When NaBiO2 (space group C2/c) is calculated with DD-r²SCANH with spin-orbit coupling, the theoretical band gap is 2.80 eV. We ran HSEsol on KNaS (space group Fddd) and found that its theoretical band gap is 3.33 eV. When Cs3HgCd2As3 (space group P-62m) is calculated with HSEsol, the theoretical band gap is 0.09 eV. When Ag2UCl6 (space group P-3) is calculated with r²SCAN+rVV10, the theoretical band gap is 0.93 eV. When PbCu2Br6 (space group P21) is calculated with r²SCAN+rVV10, the theoretical band gap is 0.66 eV. When LiYSe2 (space group R-3m) is calculated with DFT-r2SCAN, the theoretical band gap is 1.99 eV. We ran DFT-r2SCAN on cubic PbZrO3 and found that its theoretical band gap is 2.85 eV. We ran r²SCAN+rVV10 on CsK4Cl5 (space group Pmmn) and found that its theoretical band gap is 5.57 eV. We ran DFT-HSE06 on Tl2PtCl4 (space group P4/mmm) and found that its theoretical band gap is 2.56 eV. When ScNbO4 (space group C2/m) is calculated with DFT-r2SCAN, the theoretical band gap is 2.77 eV. Experiment gives ScNbO4 (P2/c) an optical gap of 4.8 eV (from a fit with excitons, not a Tauc plot, at room temperature, by diffuse reflectance, on a powder). When RbYSe2 (space group R-3m) is calculated with DFT-HSE06, the theoretical band gap is 2.77 eV. When NaLa2Ni2N3 (space group I4/mmm) is calculated with DFT-PBE, the theoretical band gap is 0.00 eV. We ran DFT-r2SCAN on Ag2Co2SnSe5 (space group C2) and found that its theoretical band gap is 0.83 eV. We ran DFT-PBE on ScVNi2Sn2 (space group P-4m2) and found that its theoretical band gap is 0.50 eV. When RbGeCl3 (space group R3m) is calculated with DFT-HSE06, the theoretical band gap is 2.04 eV. In experiments on RbGeCl3 (P21/m), the optical gap is 3.9 eV (powder, UV-visible absorption edge). When LiBi2SbO6 (space group P2/c) is calculated with DFT-HSE06, the theoretical band gap is 4.18 eV.